Simulation summary

[PBE] AlCuY (P-62m): volume = 19 Å³ per atom
[r²SCAN+rVV10] InSnTe (R-3m): density = 5.56 g/cm³, energy above competing phases = 16 meV/atom, cohesive energy = 3.12 eV/atom
[PBE] HfLuNbO6 (Pc): magnetic moment = 0.0 μB per atom
[r²SCAN0] F6Li2Si (P312): magnetic moment = 0.0 μB per atom
[r²SCAN] LiPd2Ta (C2/m), no spin: formation energy = -0.3 eV per atom
[r²SCAN+rVV10] MgAl2Te2Br2 (P3m1): volume = 30 Å³ per atom
[r²SCAN+U] Fe4O6Y (R-3m): density = 4.23 g/cm³, energy above competing phases = 153 meV/atom
[r²SCAN] B2Ni6P (P-62m): formation energy = -0.3 eV per atom
[r²SCAN] BiKZn (P63/mmc): magnetic moment = 0.0 μB per atom
[r²SCAN] Al2Tb (P6/mmm) (remark: 4f moments left out): magnetic moment = 0.0 μB per atom; vs observed: Al2Tb (C15, Fd-3m): saturation moment per atom = 2.7 μB
[r²SCANh] InO4Ta (Pnc2): volume = 12 Å³ per atom; vs observed: InO4Ta (P2/c): volume = 11.98 Å³/atom (diffraction)
[r²SCAN+rVV10] Ag2BaGeTe4 (I222): shear modulus = 12 GPa, Young's modulus = 33 GPa
[PBEsol] Zintl phase NaTl: magnetic moment = 0.0 μB per atom
[DD-r²SCANH] CKNO (Ima2): excess of the least direct gap over the band gap by DD-r2SCANH = 0.12 eV
[HSEsol] Ba2IP (R-3m): magnetic moment = 0.0 μB per atom
[r²SCAN+rVV10] CsH (P63/mmc): formation energy = -0.3 eV per atom; vs observed: CsH (rock-salt, Fm-3m): formation enthalpy = -13.5 kcal/mol